Task: estimate the DFT-r2SCAN result for Ti2Co (I4/mmm, tetragonal).
Answer: E_f -0.3 eV/atom

Q: What does DFT-r2SCAN give for TiAu (P4/nmm)?
A: The E_f is -0.4 eV/atom.

Q: What does DFT-r2SCAN give for ordered GeTe0.5Se0.5 (P2/m, monoclinic)?
A: The net magnetization is 0.0 μB per atom.

Q: What does DFT-r2SCAN give for ThSiC2 (I-42d)?
A: The cell volume per atom is 14 Å^3/atom.

Task: estimate the DD-r2SCANH with spin-orbit coupling result for ordered Ga0.5Al0.5Sb (I-42d, tetragonal).
Answer: energy by which the lowest direct gap exceeds the band gap with the DD-r2SCANH functional 0.14 eV

Q: What does r2SCAN+rVV10 give for Cs6Ta5Nb(O2)F34 (P1, triclinic)?
A: The hole self-trapping energy is 2.17 eV and the energy of the self-trapped hole level above the valence band maximum is 4.08 eV.

Q: What does DFT-r2SCAN give for Al26O38(O2) (C2/m, monoclinic)?
A: The E_f is -3.2 eV/atom.

Q: What does r2SCAN+rVV10 give for K3ScF6 (C2/c, monoclinic) (non-spin-polarized)?
A: The cell volume per atom is 16 Å^3/atom.

Q: What does DFT-r2SCAN give for YAu3Zn2 (P63/mmc, hexagonal)?
A: The net magnetization is 0.0 μB per atom.

Q: What does DFT-r2SCAN give for Ba2Y2Sc6In2Al2O3 (I4/mmm, tetragonal)?
A: The surface energy of the most stable facet and termination is 0.24 J m⁻² and the work function Φ for the most stable facet and termination is 1.70 eV.

Task: estimate the RPBE result for Fe13Cu2Si4(0 1 0) surface (Cmcm, orthorhombic).
Answer: H adsorption energy (RPBE) 0.04 eV, energy of adsorption of CH3 (GGA-RPBE) 1.18 eV and DFT-RPBE adsorption energy of atomic hydrogen minus that of CH3 -1.14 eV

Task: estimate the DFT-r2SCAN result for BeSiP2 (I-42d, tetragonal).
Answer: electronic contribution to the dielectric constant from r2SCAN 8.67

Task: estimate the DFT-r2SCAN result for TiCoGe (P4/nmm, tetragonal).
Answer: cell volume per atom 14 Å^3/atom

Task: estimate the r2SCAN+rVV10 result for InGa2Sb3(0 1 0) surface (Cc, monoclinic).
Answer: surface formation energy 0.6 J m⁻²

Q: What does DFT-r2SCAN give for Mg4Nb2O9 (P-3c1, trigonal)?
A: The ΔE for the lowest-energy site swap of two unlike atoms is 1.82 eV.

Task: estimate the r2SCAN+U result for Zn2CoTa2O8 (C2/c, monoclinic) (remark: the magnetic order is undecided).
Answer: net magnetization 0.2 μB per atom

Task: estimate the r2SCAN+D4 result for Ti4Sb7Se17 (P3, trigonal) (remark: the magnetic order is undecided).
Answer: net magnetization 0.1 μB per atom

Q: What does r2SCAN+rVV10, averaged at 300 K give for Sn3(SO4)2(SeO4)4 (P21/c, monoclinic)?
A: The mean hole effective mass m_h* is 22.43 m₀.

Task: estimate the DFT-r2SCAN result for CsZr9O6N6 (P-62m, hexagonal).
Answer: mean specific surface energy of the Wulff polyhedron 0.58 J m⁻², percentage area of the main crystallographic form in the equilibrium habit 71 %, flatness of the equilibrium crystal habit 5, Wulff shape elongation 1, sphericity Ψ of the equilibrium particle shape 0.62 and formation energy E_f of 5 nm NPs -2.425 eV/atom

Q: What does DFT-PBEsol give for Ta4W18SbP (P4mm, tetragonal)?
A: The crystal density is 17.99 g/cm³, the decomposition energy (negative if stable) is 91 meV atom⁻¹ and the N(E_F) is 0.38 per eV per atom.

Q: What does DFT-HSE06 give for ordered Mg0.8Cd0.2S (I-4m2, tetragonal)?
A: The calculated smallest direct gap is 3.74 eV and the calculated E_g (with SOC) is 3.71 eV.

Q: What does DFT-r2SCAN give for a neutral missing N atom in Hf3GeN2 (P63/mmc, hexagonal) (μ_N at the N-rich limit)?
A: The E_form is 3.6 eV.

Task: estimate the DFT-r2SCAN result for CaGa2O4 (Pna21).
Answer: cell volume per atom 13 Å^3/atom
When it is measured, the volume is 12.69 Å³/atom (diffraction).

Q: What does r2SCAN+rVV10 give for CuPSe2 (P21/c)?
A: The E_f is -0.2 eV/atom.